Q: What does DFT (r2SCAN) give for NaBeAs (space group P6_3/mmc, #194)?
A: The magnetic moment is 0.00 μB/atom.

Task: estimate the the study of a defect (r2SCAN, along one configuration coordinate) result for N on O's site in CaZnOS (space group P63mc).
Answer: defect's Huang-Rhys factor 16.4 and room-temperature width of the acceptor's emission band 0.468 eV

Experiment gives Al2Ge2O7 (C2/c) a volume of 11.39 Å³/atom (diffraction).
Q: What does DFT (r2SCAN) give for Al2Ge2O7 (space group C2/c, #15)?
A: The volume is 11.5 Å³/atom.

Task: estimate the DD-r2SCANH with spin-orbit coupling result for MgHgZn2Se4 (space group I-4).
Answer: computed band gap 2.13 eV

In the lab, In0.25Ga0.75N (alloy, wurtzite, P63mc) shows a band gap of 2.71 eV (film, spectroscopic ellipsometry).
Q: What does r2SCAN+rVV10 give for InGa3N4 (space group Cm, #8)?
A: The computed band gap is 1.38 eV.

Q: What does DFT (r2SCAN) give for a (110)-oriented Sm2Fe15Co2 surface (space group Cm, #8)?
A: The adsorption energy of O by r2SCAN is -1.994 eV.

Q: What does DFT (r2SCAN) give for the (110) surface of Mn12Ge5 (space group I4/m) (slab: large)?
A: The adsorption energy of H by r2SCAN is -0.56 eV, the adsorption energy of N by r2SCAN is -0.97 eV and the adsorption energy of H less that of N by r2SCAN is 0.413 eV.

Task: estimate the r2SCANh result for Ag8Hf4SbO4(PO4)7 (space group P1, #1).
Answer: formation energy -2.21 eV/atom

Task: estimate the DFT (r2SCAN) result for Hf2Co3Si4 (space group Pbcn).
Answer: volume 13.0 Å³/atom

Task: estimate the r2SCAN+rVV10 result for Bi4O4Se3 (space group P4/mmm).
Answer: formation energy -0.98 eV/atom

Task: estimate the r2SCAN+rVV10 result for MgTa2O6 (space group Pm-3, #200).
Answer: density 7.41 g/cm³, energy above competing phases 146 meV/atom and cohesive energy 6.99 eV/atom

Q: What does DFT (r2SCAN) give for Mg8Hg3PdS12 (space group P1, #1)?
A: The shear modulus is 17 GPa and the Young's modulus is 48 GPa.

Task: estimate the DFT (r2SCAN) result for HoZr3Ir2 (space group Fd-3m).
Answer: bulk modulus 114 GPa

Task: estimate the DFT (r2SCAN) result for a (111)-oriented Ta5Mo4Co surface (space group P4/mmm, #123).
Answer: surface energy 2.98 J/m2

Q: What does DFT (r2SCAN) give for Ba4Mn3TiO12 (space group R-3m, #166)?
A: The formation energy is -2.83 eV/atom.

Task: estimate the DFT (r2SCAN) result for a (111)-oriented RuBe2Zn surface (space group P4/mmm, #123).
Answer: work function 5.00 eV

Q: What does DFT (r2SCAN) give for Ba4GeSiS8 (space group Pmc2_1, #26)?
A: The density is 3.98 g/cm³, the energy above competing phases is 14 meV/atom and the cohesive energy is 4.67 eV/atom.

Task: estimate the DFT (r2SCAN) result for the (111) surface of Ni21Sn2B6 (space group Fm-3m).
Answer: adsorption energy of H2O by r2SCAN -0.69 eV

Q: What does r2SCAN+rVV10 give for CsLu3Cu2Te6 (space group P-3m1, #164)?
A: The formation energy is -1.13 eV/atom.

Task: estimate the HSE06, as a correction to r2SCAN+rVV10 result for a (21-34)-oriented Lu3AlO6 surface (space group R-3, #148) (remark: about 0.3 eV less on a face of like energy).
Answer: ionisation energy by HSE06 6.34 eV and electron affinity by HSE06 at the most stable face 0.21 eV

Task: estimate the DFT (r2SCAN) result for Pb3TeO6 (space group C2/m, #12).
Answer: density-of-states mass of the electrons 0.59 mₑ, density-of-states mass of the holes 2.35 mₑ, mean hole mass in r2SCAN 1.60 mₑ, electrons' least distance to the next band, among the states near their edge 1.31 eV, electron mass in the lightest direction 0.24 mₑ and electron mass in the heaviest direction 1.19 mₑ

Task: estimate the DFT (r2SCAN) result for interstitial P in Hf5Si3N (space group P6_3/mcm, #193) (remark: with one N atom pushed out of its site).
Answer: volume that one added P atom takes up 19.6 Å³

Task: estimate the DFT (r2SCAN) result for FeNi5 (space group C2/m, #12).
Answer: volume 10.7 Å³/atom

Task: estimate the r2SCAN+rVV10 result for Mg3Al2Se6 (space group R-3m).
Answer: shear modulus 24 GPa and Young's modulus 61 GPa